Computed values

With DFT-PBEsol, we obtain for Sr2Ni2Cu2SiGe (P3m1) (1 + 1 superlattice) an E_f of -0.38 eV/atom. With PET-OMat-S (machine-learned potential), we obtain for orthorhombic AlGaTe3 (Imm2, orthorhombic) (m/n superlattice, m = 1, n = 1) an E_f of -0.38 eV/atom. Experiment gives Au5Sn (R32) a formation enthalpy of -34.8 kJ/mol (ζ′, hcp). Calculations on ζ′-Au5Sn with DFT-HSE06 yield an E_f of -0.04 eV/atom. With DFT-r2SCAN, we obtain for rhombohedral Ba2La4FeCo (R3m, rhombohedral) (m/n superlattice, m = 1, n = 1) an E_f of 0.20 eV/atom. With PET-OMat-S (machine-learned potential), we obtain for SrSb2 (P21/m) an E_f of -0.67 eV/atom. With r²SCAN-L, we obtain for Ca2Pt2Cd (Immm) (remark: doubtful: it includes the strain energy of another functional's geometry) an E_f of -0.87 eV/atom. Calculations on orthorhombic LaPtGe2 (Cmcm, orthorhombic) with SevenNet-l3i5 (machine-learned potential) yield an E_f of -0.96 eV/atom. In the lab, VPt2 (Immm) shows a formation enthalpy of -111.6 kJ/mol, or -0.3856 eV/atom (direct synthesis calorimetry at 1473 K). Calculations on MoPt2-type VPt2 (Immm) with DFT-HSE06 yield an E_f of -0.65 eV/atom. With SCAN+rVV10, we obtain for HfPtCo4 (F-43m) (remark: doubtful: it includes the strain energy of another functional's geometry) an E_f of -0.40 eV/atom. With DFT-HSE06, we obtain for orthorhombic Ta4ReWMnCr (Pmm2, orthorhombic) (m/n superlattice, m = 1, n = 1) an E_f of 0.05 eV/atom. With DFT-PBEsol, we obtain for monoclinic BaSrEuBi2 (P2/m, monoclinic) (m/n superlattice, m = 1, n = 1) an E_f of -0.87 eV/atom. Calculations on Zr2WGe2 (P4/mbm) with DFT (LDA) (remark: doubtful: it includes the strain energy of another functional's geometry) yield an E_f of -0.66 eV/atom.